Calculated properties

* Zr3Ti2Ag (P4/mmm), (110) surface, 8.7 Å film: r²SCAN+SOC work function 3.86 eV
* Al3Nb5 (I4/mcm), (101) face, 11.3 Å film: vdW-DF3-opt2 theoretical band gap 0.00 eV
* Al6AsSb5 (Cm), neutral missing antimony atom (v_Sb) (site 3 of 5), 48-atom cell, from the pure elements: LDA (remark: doubtful: it includes the strain energy of another functional's geometry) defect formation energy 3.59 eV
* Al5Se8 (F-43m), (001) surface, 10.4 Å film: r2SCAN work function 5.86 eV
* CuLi4NCl2 (Immm), (100) face, 7.2 Å film: HSEsol electron affinity 2.38 eV
* Bi3Sb3Te8 (C2/m): MACE-MPA-0 (machine-learned potential) bulk modulus 32 GPa
* ZrSc2S3 (P63/mmc), neutral missing sulfur atom (v_S) (next to 6 Sc), 36-atom cell, from the pure elements: HSE06 (remark: doubtful: it includes the strain energy of another functional's geometry) defect formation energy 3.90 eV
* Mg6AuBi2 (P-62m), neutral Au-on-Bi antisite, 27-atom cell, from the pure elements: PET-OMat-S (machine-learned potential) defect formation energy -0.56 eV
* SnNi2Te2 (P63/mmc), freestanding sheet, 1 layer: rev-vdW-DF2 density of states within about 0.2 eV of the Fermi level 0.543 states/eV per atom
* SnTe2 (P-3m1), (0001) surface, 5.7 Å film: HISS (remark: doubtful: it includes the strain energy of another functional's geometry) surface energy 0.00 J/m2
* Ni4Pd, slab model of the (110) surface, about 9 Å thick ({100} on the underlying cubic axes): HISS (remark: doubtful: the run may have ended in a false, metastable or unconverged electronic or spin state) work function 4.49 eV
* SnGe3P4 (C2/m): r²SCAN+D3(BJ) energy of mixing from GeP and SnP in the R-3m structure 24.53 meV/atom
* Sn9La2Mg (P4/mmm), neutral antisite magnesium on the lanthanum sublattice (Mg_La), 24-atom cell, from the pure elements: LDA (remark: doubtful: it includes the strain energy of another functional's geometry) defect formation energy 2.48 eV
* WVNb2C3 (R3m), (11-20) face, 4.6 Å film: r2SCAN surface energy 3.01 J/m2
* pyrite-type ruthenium(IV) sulfide (Pa-3), chlorine-for-sulfur substitution (Cl_S), 1 in 16: PET-OMat-S (machine-learned potential) substitution energy 1.00 eV
* In3Cu2RhMg3, slab model of the (10-10) surface, about 13 Å thick (on the ordered crystal's own axes): r2SCAN theoretical band gap 0.00 eV
* La3GeN (P4/mbm): PBEsol (remark: without LO-TO splitting) top optical phonon 379 cm-1
* Pt4Fe (I4/m), (100) face, 9.2 Å film: r2SCAN net moment 0.93 μB/atom
* ZnCd4S4Se (Cm), neutral missing cadmium atom (v_Cd) (site 3 of 4), 30-atom cell, from the pure elements: HSE06 (remark: doubtful: it includes the strain energy of another functional's geometry) defect formation energy 5.20 eV
* Sn2Mg2Sr (Cmme), aluminum-for-tin substitution (Al_Sn) (4-fold site), 1 in 12: PBEsol substitution energy 0.59 eV
* In4ScY3 (P4/mmm), (110) face, 10.3 Å film: MACE-MPA-0 (machine-learned potential) surface energy 0.90 J/m2
* InAl2Cu9 (Immm): PBEsol density 8.174 g/cm³, mean distance to the nearest neighbour 2.483 Å, lattice constant a 4.096 Å, lattice constant b 5.975 Å, lattice constant c 12.30 Å, mean distance from Al to its 8 nearest neighbours 2.490 Å
* Pt2SSe3, neutral missing selenium atom (v_Se) (site 1 of 6) in a sheet, 36-atom cell: HSE06 height between the outermost atoms 2.810 Å, mean outward shift of the defect site's first shell of neighbours -0.031 Å, largest shift of a host atom 0.108 Å
* Al2RhNb (P4/mmm), (110) face, 10.4 Å film: r2SCAN work function 4.44 eV
* In5N2PAs2 (Imm2), neutral In vacancy (next to 2 As and 2 P), 30-atom cell, from the pure elements: r2SCAN defect formation energy 3.56 eV
* Cu3Sn (Pm-3m): PET-OMat-S (machine-learned potential) volume 14.5 Å³/atom; vs experiment: Cu3Sn (Cmcm): volume = 14.29 Å³/atom (293 K, diffraction)
* Ti2ZrCaO7 (C2), neutral interstitial oxygen (O_i), 33-atom cell: HSE06 largest shift of a host atom 0.890 Å
* Ga4BP5 (R3m), (11-20) face, 7.4 Å film: HISS theoretical band gap 2.03 eV
* WTiO4 (P21212), (100) surface, 9.3 Å film: r2SCAN mean distance to the nearest neighbour 1.897 Å, distance between the film's outermost nuclei 9.442 Å, shortest distance between two atoms 1.827 Å
* Al3In2P5 (C2), (100) face, 17.8 Å film: HSEsol theoretical smallest direct gap 1.854 eV
* AlMg2Ca3, slab model of the (110) surface, about 11 Å thick, with La for the outermost Ca: HSE06 work function 3.09 eV
* CdGe2O5 (P-1), Au substituting for Cd, 1 in 4: HSE06 theoretical widest gap near the Fermi level 2.321 eV, theoretical gap between filled and empty levels 2.321 eV, net spin moment of the cell 1 μB, largest spin moment on one atom 0.568 μB